{"formula": "TaCu₃ intermetallic", "sg": "P4/mmm", "xc": "EAM (force field)", "atomic volume [Å3/atom]": 13}
{"formula": "Ti₆Nb₄CoPd intermetallic", "sg": "I4/mmm", "xc": "vdW-DF3-opt2", "atomic volume [Å3/atom]": 16}
{"formula": "PtRhCuAl intermetallic", "sg": "P4₂/mmc", "xc": "optPBE-vdW", "atomic volume [Å3/atom]": 14}
{"formula": "mercury zinc telluride (Hg₅Zn₂Te₇)", "sg": "I4̄m2", "xc": "r²SCAN", "atomic volume [Å3/atom]": 33}
{"formula": "barium tungsten selenide (BaWSe₄)", "sg": "I4₁/amd", "xc": "PET-MAD-S 1.6 (machine-learned potential)", "atomic volume [Å3/atom]": 37}
{"formula": "Nb₂Pt intermetallic", "sg": "I4/mcm", "case": "at 12 GPa", "xc": "HSE", "atomic volume [Å3/atom]": 17}
{"formula": "LiRhS2", "sg": "P-3m1", "xc": "r²SCAN", "atomic volume [Å3/atom]": 16}
{"formula": "lithium titanium nitride (Li₂TiN₂)", "sg": "P3̄m1", "case": "+1.2% uniaxial strain along [1-100]", "xc": "LDA+U", "atomic volume [Å3/atom]": 8}
{"formula": "yttrium nickel mercury silicide (YNiHgSi₂)", "sg": "I4̄m2", "xc": "r²SCAN", "atomic volume [Å3/atom]": 17}
{"formula": "HgAlSI", "sg": "P3m1", "xc": "DFT-LDA", "atomic volume [Å3/atom]": 27}
{"formula": "scandium gallium nitride (ScGaN₂)", "sg": "P2/m", "xc": "PET-MAD-S 1.6 (machine-learned potential)", "atomic volume [Å3/atom]": 10}
{"formula": "MgYSn₂ intermetallic", "sg": "P4/mmm", "xc": "HSE", "atomic volume [Å3/atom]": 25}
{"formula": "lead cadmium sulfide (Pb₂CdS₃)", "sg": "Immm", "xc": "HSE", "atomic volume [Å3/atom]": 24}
{"formula": "Y₄AuZn₂Al intermetallic", "sg": "R3̄m", "xc": "GGA-PBEsol", "atomic volume [Å3/atom]": 22}
{"formula": "indium gallium arsenide (In₄GaAs₅)", "sg": "Imm2", "xc": "revPBE0", "atomic volume [Å3/atom]": 28}
{"formula": "TaVPt₆ intermetallic", "sg": "Cmmm", "xc": "TM", "atomic volume [Å3/atom]": 15}
{"formula": "SiGe", "sg": "C2/c", "xc": "HSE", "atomic volume [Å3/atom]": 21}
{"formula": "TaNi₆In intermetallic", "sg": "P4/mmm", "xc": "GGA-PBEsol", "atomic volume [Å3/atom]": 12}
{"formula": "SnSi₅C₆", "sg": "Pmm2", "xc": "HISS", "atomic volume [Å3/atom]": 11}
{"formula": "TiCr5", "sg": "C2/m", "xc": "HISS", "atomic volume [Å3/atom]": 12}
{"formula": "barium calcium tungsten oxide (Ba₂CaWO₆)", "sg": "I4/m", "measured": "volume = 14.81 Å³/atom (diffraction)", "xc": "MS-PBEl", "atomic volume [Å3/atom]": 15}
{"formula": "vanadium molybdenum fluoride (VMoF₆)", "sg": "R3̄", "case": "+1.5% uniaxial strain along [11-20]", "xc": "HISS", "atomic volume [Å3/atom]": 14}
{"formula": "VCoSi", "sg": "F-43m", "measured": "VCoSi (Pnma): volume = 12.23 Å³/atom (293 K, diffraction)", "xc": "r²SCAN", "atomic volume [Å3/atom]": 13}
{"formula": "α-Sn", "sg": "Fd-3m", "case": "+1.5% biaxial strain in the (001) plane", "measured": "unstrained Sn (Fd-3m): volume = 34.19 Å³/atom (diffraction)", "xc": "PET-MAD-S 1.6 (machine-learned potential)", "atomic volume [Å3/atom]": 36}
{"formula": "D03-ordered Fe₃Al", "case": "+2.4% biaxial strain in the (111) plane", "xc": "HSE", "atomic volume [Å3/atom]": 13}
{"formula": "barium strontium hafnium oxide (BaSrHf₂O₆)", "sg": "R3", "xc": "DFT-LDA", "atomic volume [Å3/atom]": 15}
{"formula": "aluminum selenide (Al₂Se₅)", "sg": "I4/m", "case": "+0.5% biaxial strain in the (001) plane", "xc": "PET-MAD-S 1.6 (machine-learned potential)", "atomic volume [Å3/atom]": 25}
{"formula": "bismuth titanium oxide (Bi₂Ti₄O₁₁)", "sg": "C2/m", "case": "-1% biaxial strain in the (001) plane", "measured": "unstrained Bi2Ti4O11 (C2/m): volume = 12.24 Å³/atom (diffraction)", "xc": "HSE", "atomic volume [Å3/atom]": 12}
{"formula": "SrCu2O2", "sg": "I41/amd", "case": "+0.5% biaxial strain in the (001) plane", "xc": "GGA-PBEsol", "atomic volume [Å3/atom]": 14}
{"formula": "Ta₂AgAl intermetallic", "sg": "I4/mmm", "xc": "GGA-PBEsol", "atomic volume [Å3/atom]": 17}
{"formula": "WIr₄Al₃ intermetallic", "sg": "P4/mmm", "xc": "HSE12+SOC", "atomic volume [Å3/atom]": 14}
{"formula": "potassium rhodium selenide (KRhSe₂)", "sg": "R3m", "xc": "GGA-PBEsol", "atomic volume [Å3/atom]": 22}